Computed values

## NiWO4 (space group P2/c), +1.2% uniaxial strain along [100]
BLYP results
calculated band gap: 0.55 eV
experimental value: NiWO4 (P2/c): optical gap = 3.0 eV (from a Tauc plot that assumes an indirect gap, at room temperature, by optical absorption, on a platelet of compacted powder)